First-principles data

According to r2SCAN, intermetallic Y6Co2Sn in Immm has an electrons per atom (filled shells, Sn 5p) of 3.2 and a band centre from the Fermi level (filled shells, Sn 5p) of -2.29 eV.
According to r2SCAN, yttrium magnesium palladium germanide (Y3Mg3PdGe2) in P-62m has an electrons per atom (filled shells, Y 4d) of 2.2, a band centre from the Fermi level (filled shells, Y 4d) of -1.96 eV, an electrons per atom (filled shells, Pd 4d) of 9.5, a band centre from the Fermi level (filled shells, Pd 4d) of -3.22 eV, an electrons per atom (filled shells, Ge 4s) of 1.4 and a band centre from the Fermi level (filled shells, Ge 4s) of -8.59 eV.
According to r2SCAN, cesium rubidium bismuth fluoride (Cs2RbBiF6) in Fm-3m has a r2SCAN gap without the coupling of 5.25 eV.
At the r2SCAN level, Sr4GaAl in P4/mmm shows a site moments (Ga) of 0.15 μB and a site moments (Al) of -0.15 μB.
According to r2SCAN, scandium indium sulfide (ScInS2) in R3m has an electrons per atom (filled shells, Sc 3d) of 1.6, an electrons per atom (filled shells, In 5s) of 1.7, a band centre from the valence band top (filled shells, In 5s) of -3.62 eV, an electrons per atom (filled shells, In 5p) of 1.0, an electrons per atom (filled shells, S 3p) of 4.8 and a band centre from the valence band top (filled shells, S 3p) of -3.20 eV.
At the HSE06 level, Cs5AgPoO2 in P4/mmm shows a calculated band gap of 2.11 eV.
According to r2SCAN, intermetallic MoPt2 in Immm has a reflectance (450 nm) of 67 %, a reflectance (550 nm) of 63 %, a reflectance (633 nm) of 60 % and a reflectance (650 nm) of 60 %.
At the r2SCAN level, intermetallic ScTi in Pbcm shows a resistivity times mean free path along worst axis of 247 ×10⁻¹⁶ Ω m².
According to r2SCAN, Hf12In3Al in P4/mmm has a nearest neighbours (Hf–Al) of 3.05 Å, a nearest neighbours (Hf–Hf) of 3.05 Å and a nearest neighbours (Hf–In) of 3.11 Å.
According to r2SCAN+U, ferberite (FeWO4) in P2/c has a mean electron mass of 3.70 m_e.
At the r2SCAN level, BaAu2In2 in C2/m shows a permittivity at 633 nm (ε1) of -9.1 and a permittivity at 633 nm (ε2) of 12.
At the HSE06 level, Pb2(BO3)Br in P321 shows a calculated least direct gap of 4.40 eV, a calculated band gap with spin-orbit coupling of 3.91 eV and a calculated least direct gap with spin-orbit coupling of 4.01 eV. In experiments on Pb2(BO3)Br (P321), the band gap is 3.33 eV (UV absorption edge).
At the r2SCAN level, copper magnesium indium fluoride (CuMgInF6) in P4_2nm shows a states at the Fermi level per eV per atom of its element (Cu 3d) of 0.84, a states at the Fermi level per eV per atom of its element (In 5s) of 0.009, a states at the Fermi level per eV per atom of its element (In 5p) of 0.002 and a states at the Fermi level per eV per atom of its element (F 2p) of 0.009.
According to r2SCAN, CaMg2Ga2N4 in Cm has an electrons per atom (filled shells, Ga 4s) of 0.8, a band centre from the valence band top (filled shells, Ga 4s) of -7.89 eV, an electrons per atom (filled shells, Ga 4p) of 1.0, a band centre from the valence band top (filled shells, Ga 4p) of -3.15 eV, an electrons per atom (filled shells, N 2p) of 4.6 and a band centre from the valence band top (filled shells, N 2p) of -1.92 eV.
According to r2SCAN+rVV10, PrNpO2I2 in P4mm has an electrons per atom (filled shells, Pr 5d) of 1.3, a band centre from the valence band top (filled shells, Pr 5d) of -5.01 eV, an electrons per atom (filled shells, Np 6d) of 1.4, a band centre from the valence band top (filled shells, Np 6d) of -4.84 eV, an electrons per atom (filled shells, Np 5f) of 4.2 and a band centre from the valence band top (filled shells, Np 5f) of -0.38 eV.
At the r2SCAN level, BaCaHfSnO6 in F-43m shows an electron density of states mass of 0.37 m_e, an effective density of conduction states at 300 K of 5.7e+18 per cm³, a distance to the next conduction band of 0.36 eV, a hole mass of 2.0 m_e, a hole density of states mass of 6.1 m_e and an effective density of valence states at 300 K of 3.8e+20 per cm³.